GGA-PBEsol predicts that CaF2 (Fm-3m) has a Hill-averaged shear modulus G_H of 42.02 GPa, a polycrystalline Young's modulus (Hill) of 108.6 GPa, a C11 of 165.9 GPa, a C12 of 48.15 GPa and a C44 of 33.42 GPa. In experiments on it, the shear modulus is 42.4 GPa (fluorite, 298 K, isotropic average), the Young's modulus is 98.5 GPa (polycrystal, 298 K, Irtran 3, hot-pressed), the C11 is 170.96 GPa (fluorite, single crystal, 77 K, ultrasonic), the C12 is 44.5 GPa (at room temperature, on a single crystal) and the C44 is 33.9 GPa (fluorite, single crystal, 298 K).
PET-OMat-S (machine-learned potential) gives AuCuPd2 (P3m1) a Hill-averaged shear modulus G_H of 42.42 GPa, a polycrystalline Young's modulus (Hill) of 116.4 GPa, a C11 of 209.9 GPa, a C12 of 133.8 GPa, a C13 of 108.7 GPa and a C33 of 237.2 GPa.